DFT results

## Na2MoO2Se2 (space group C2/c)
HISS results
remark: doubtful: it relaxed to a cell whose proportions differ from the given one's by over 8%
V/N: 23.5 Å^3/atom

## chalcopyrite GeP2Zn (space group I-42d, #122), +1% equibiaxial strain in (110)
PBEsol results
V/N: 20.0 Å^3/atom
experimental value: unstrained GeP2Zn (I-42d): volume 20.05 Å³/atom (diffraction)

## Ga2Se2Te (space group I4_1md, #109), +3% equibiaxial strain in (100)
PET-OMat-S (machine-learned potential) results
V/N: 31.8 Å^3/atom
experimental value: unstrained Ga2Se2Te (I41md): volume 28.26 Å³/atom (diffraction)

## anatase-type O2Zr (space group I4_1/amd, #141)
PET-OMat-S (machine-learned potential) results
V/N: 14.6 Å^3/atom
experimental value: O2Zr (P21/c): volume 11.72 Å³/atom (diffraction)

## GaIn2PSb2 (space group I-4m2, #119)
PBEsol results
V/N: 29.4 Å^3/atom

## O5Ta2 (space group Cmmm, #65), +1.6% equibiaxial strain in (010)
r2SCAN results
V/N: 14.1 Å^3/atom
experimental value: unstrained O5Ta2 (Pmmm): volume 12.73 Å³/atom (diffraction)

## Cu2La2Zn (space group Immm, #71)
PBEsol results
V/N: 20.9 Å^3/atom

## SrZn2Ga (space group R-3m)
HSE06 results
V/N: 23.6 Å^3/atom

## Cd4Se3SnTe2 (space group R3m, #160)
r2SCAN results
V/N: 25.8 Å^3/atom

## Cs2SnBrCl3I2 (space group Fmm2)
r2SCAN results
V/N: 37.8 Å^3/atom

## C49-Si2Ti
r2SCAN results
V/N: 14.2 Å^3/atom
experimental value: Si2Ti (Fddd): volume 14.14 Å³/atom (diffraction)

## Ga5P3Sb2 (space group R3m, #160)
SevenNet-0 (machine-learned potential) results
V/N: 23.9 Å^3/atom

## AgAlTi2 (space group P4/mmm, #123)
PBEsol results
V/N: 16.0 Å^3/atom

## AuRhZr2 (space group P4/mmm, #123)
PET-MAD-S 1.6 (machine-learned potential) results
remark: doubtful: it relaxed to a cell whose proportions differ from the given one's by over 8%
V/N: 18.9 Å^3/atom

## GaHNa (space group R-3m, #166)
r2SCAN results
V/N: 17.0 Å^3/atom

## Sc2AsTe (space group R3m)
SevenNet-0 (machine-learned potential) results
V/N: 23.3 Å^3/atom